CrNi2 (space group Cmcm, #63) was studied in r2SCAN, where its enthalpy of formation equals 0.12 eV/atom.

Within PET-MAD-S 1.6 (machine-learned potential), Ti3Ru (space group Cmcm, #63) is found to have a wavenumber of the lowest-lying optical phonon at the Brillouin zone centre (negative if imaginary) of 161.3 1/cm.

Within WC, TiAgCu (space group I4mm, #107) (using the ZrAgCu cell parameters) is found to have a near-Fermi-level density of states (DOS, window half-width ≈ 0.2 eV) of 0.594 states/eV per atom, a ⟨v_F⟩ of 2.676 10⁵ m/s, a spin polarisation of the electronic states near the Fermi level of 25.90 % and a maximum site-projected spin moment of 0.464 μB.

Pd2Ni (space group I4/mmm, #139) (uniaxial [001] strain of +2%) was studied in PBEsol (remark: without LO-TO splitting), where its top zone-centre optical mode equals 236 1/cm.

Within r2SCAN, Mo2IrSi3 (space group P4/mmm, #123) is found to have an enthalpy of formation of -0.20 eV/atom.

Cu3Au-type MnNi3 (under biaxial strain of +1.6% in the (001) plane) was studied in PBEsol, where its V/N equals 10.9 Å^3/atom. Experiment gives unstrained MnNi3 (Pm-3m) a volume of 11.60 Å³/atom (diffraction).

BeMgZn2S4 (space group P-42m, #111) was studied in PBEsol, where its mean high-frequency relative permittivity equals 5.420, its directionally averaged long-wavelength refractive index equals 2.328 and its linear birefringence (e-ray index minus o-ray index) equals 0.000.

BaZn2N2 (space group P-3m1) was studied in HSE06, where its calculated band gap equals 1.81 eV.

Within PBEsol, CaNi3 (space group R-3m, #166) is found to have a near-Fermi-level density of states (DOS, window half-width ≈ 0.2 eV) of 0.969 states/eV per atom and a ⟨v_F⟩ of 2.763 10⁵ m/s.

WRh3 (space group Pm-3m, #221) was studied in PBEsol, where its V/N equals 13.9 Å^3/atom. When WRh3 (P63/mmc) is measured, the volume is 14.00 Å³/atom (diffraction).

Ru2Al3 (space group I4/mmm) (+1.12% shear strain between [100] and [001]) was studied in PBEsol (remark: without LO-TO splitting), where its top zone-centre optical mode equals 411 1/cm.

Within LDA, InGa2As3 (space group P6_3mc, #186) is found to have a V/N of 23.9 Å^3/atom.